Computed values

Compound & Space group & Case & measured & Functional & Remark & Result \\
\hline
Cs4MgAs2Cl12 & R-3m & +1% biaxial strain in the (10-10) plane & - & PBEsol & - & lattice constant c 35.88 Å; density 3.389 g/cm³; mean distance to the nearest neighbour 2.651 Å; shortest distance from As to its first shell of neighbours 2.323 Å; longest distance from As to its first shell of neighbours 2.323 Å; strain normal to the (10-10) plane -0.594 % \\
AgCoO2 & P4/mmm & at 8 GPa & - & SCAN & not the ground state & net moment 0.75 μB/atom \\
rhombohedral CaZnNI & #160 & - & - & SevenNet-0 (machine-learned potential) & - & elastic constant C11 91.61 GPa; elastic constant C12 63.36 GPa; elastic constant C13 0.47 GPa; elastic constant C33 -14.39 GPa; elastic constant C44 -4.38 GPa \\
rhombohedral KLiNb2O6 & #155 & - & - & SevenNet-l3i5 (machine-learned potential) & without LO-TO splitting & top optical phonon 853 cm-1 \\
BaPb & Cmcm & - & - & PBE & - & density of states within about 0.2 eV of the Fermi level 0.413 states/eV per atom \\
orthorhombic Cd4Zn3Te7 & #44 & - & - & PBE & - & volume 33.2 Å³/atom \\
hexagonal LaPd5 & #191 & - & - & r²SCAN & - & density of states within about 0.2 eV of the Fermi level 0.831 states/eV per atom \\
delta-NbN & - & external pressure of 8 GPa & NbN (Fm-3m) at ambient pressure: volume = 10.47 Å³/atom (diffraction) & PET-OMAD-S (machine-learned potential) & - & volume 10.3 Å³/atom \\
monoclinic W3CrN4 & #12 & external pressure of 10 GPa & - & HSE06 & - & net moment 0.00 μB/atom \\
orthorhombic Pb2CGe & #31 & - & - & TPSS & doubtful: it includes the strain energy of another functional's geometry & energy of formation 0.98 eV/atom \\
tetragonal MnFe2Ni3 & #123 & (001) plane strained biaxially by +1%, remaining dimensions unchanged & - & PBE & doubtful & energy relative to the unstrained cell -1.298 meV/atom; mean in-plane stress, positive in tension -2.021 GPa \\
rhombohedral GeGa2Te4 & #166 & - & - & LDA & - & density of states within about 0.2 eV of the Fermi level 0.528 states/eV per atom \\